Simulation summary

Cd2ZnN2 [I4/mmm], +0.75% uniaxial strain along [110]
functional: DFT (PBEsol)
DOS near E$_F$ (about ±0.2 eV): 0.096 states/eV per atom
strain energy: 0.181 meV atom⁻¹
uniaxial tensile stress (negative in compression): 0.545 GPa

SnSi2Ge3 [I-4m2]
functional: PET-OMat-S (machine-learned potential)
bulk modulus K: 60 GPa

Cr$_2$P$_4$TaW [Amm2, No. 38], +2.25% shear, axes [100] and [010]
functional: optB88-vdW
DOS near E$_F$ (about ±0.2 eV): 0.435 states/eV per atom
strain energy: 3.777 meV atom⁻¹
shear stress: 3.836 GPa

RbGaCuAs2 [P-4m2], at 2 GPa
functional: WC
remark: doubtful
DOS near E$_F$ (about ±0.2 eV): 0.198 states/eV per atom

HfWO5 [Pmn21], at 8 GPa
functional: HSE06@PBE
calculated bandgap energy: 2.45 eV

Te$_2$V, two-dimensional crystal
functional: r2SCAN meta-GGA
net magnetic moment μ: 0.46 μB/atom

HfO$_4$Zr [P$\bar{4}$m2, No. 115], (001) biaxial strain, ε = +0.8%
functional: DFT (PBEsol)
unit-cell parameter a: 3.598 angstrom
c: 5.138 angstrom
density: 8.333 g/cm³
average distance from each atom to its closest neighbor: 2.075 angstrom
minimum distance from Zr to its nearest neighbors: 2.080 angstrom
longest Zr bond length in the first coordination shell: 2.080 angstrom

S$_2$Zr [P2$_1$/c, No. 14], +1.5% uniaxial deformation along [001]
functional: GFN1-xTB (tight binding)
V/N: 21.2 Å3/atom

PdPtSi$_4$Ti$_2$ [Pm, No. 6], (100) biaxial strain, ε = -3.6%
functional: MACE-MPA-0 (machine-learned potential)
remark: doubtful: it relaxed to a cell whose proportions differ from the given one's by over 8%
strain energy: -2.023 meV atom⁻¹
average in-plane stress (tensile positive): 0.390 GPa

AgNO$_3$ [R3m, No. 160]
functional: rSCAN
formation energy per atom: -0.28 eV/atom
observed: AgNO3 (Pbca): formation enthalpy -124.4 kJ/mol (298 K)

kochkarite (Bi$_4$PbTe$_7$), biaxially strained by +1.5% in the (0001) plane, cell otherwise fixed
functional: PBE+D3(BJ)
remark: doubtful: the gap is so narrow that the bands may be inverted
electron band mass: 0.11 m₀
observed: Bi4PbTe7 (P-3m1): electron mass 0.29 m_e (strongly degenerate n-type, plasma edge reflectivity)

open-framework Si (Si24) [Cmcm, No. 63], (100) biaxial strain, ε = -3%
functional: GFN1-xTB (tight binding)
strain energy: 21.12 meV atom⁻¹
average in-plane stress (tensile positive): -4.798 GPa

CuInP$_4$Sn$_2$ [I$\bar{4}$, No. 82]
functional: DFT (PBE)
remark: without LO-TO splitting
highest-frequency Γ mode without LO–TO splitting: 328 1/cm

MoSeTe, two-dimensional crystal, both in-plane lattice constants changed by +1.2%
functional: DFT (PBE)
calculated smallest direct gap: 1.169 eV

Ge$_6$SiSn [R3m, No. 160], biaxially strained by +2% in the (11$\bar{2}$0) plane, cell otherwise fixed
functional: PET-OMAD-S (machine-learned potential)
strain energy: 8.387 meV atom⁻¹
average in-plane stress (tensile positive): 2.712 GPa

B$_2$Ga$_3$P$_3$Sb$_2$ [R3m, No. 160], 4 GPa
functional: DFT (PBE)
V/N: 19.1 Å3/atom

C$_4$Mo$_3$Ta [Pm$\bar{3}$m, No. 221]
functional: r2SCAN meta-GGA
ν$_H$: 0.275
longitudinal sound speed in the polycrystalline material: 7.634 km/s
shear sound speed (polycrystalline): 4.255 km/s
Debye temperature derived from elastic moduli: 642.8 K

BiFe$_2$LaO$_6$ [R3, No. 146], (0001) biaxial strain, ε = -1.6%
functional: DFT (PBEsol)
remark: doubtful: the cells may be in different spin or electronic states, so their differences needn't come from the stated change
V/N: 11.2 Å3/atom

InS, two-dimensional crystal
functional: DFT (PBEsol)
electron affinity: 3.75 eV

ZrSi2 [Cmcm], -0.5% biaxial strain in the (001) plane
functional: DFT (PBEsol)
unit-cell parameter a: 3.654 angstrom
lattice parameter b: 14.49 angstrom
c: 3.670 angstrom
density: 5.037 g/cm³
average distance from each atom to its closest neighbor: 2.564 angstrom
minimum distance from Si to its nearest neighbors: 2.412 angstrom
observed: ZrSi2 (Cmcm): a = 3.697, b = 14.74, c = 3.666 Å (powder, Debye-Scherrer X-ray diffraction, on the paper's own axes); unstrained ZrSi2 (Cmcm): density 4.71 g/cm³

10H-SZn, -1% uniaxial deformation along [1$\bar{1}$00]
functional: DFT (PBEsol)
electron band mass: 0.17 m₀
observed: unstrained SZn (hexagonal (C6v)): electron mass 0.28 m_e (single crystal)

InNi$_3$Sn$_3$ [Cm, No. 8]
functional: DFT (PBE)
DOS near E$_F$ (about ±0.2 eV): 0.504 states/eV per atom

HfSiO4 [C2]
functional: revPBE
calculated bandgap energy: 4.93 eV
observed: HfSiO4 (amorphous): band gap 6.0 eV

CHf$_5$N$_5$Nb [P3m1, No. 156]
functional: DFT (PBE)
formation energy per atom: -1.51 eV/atom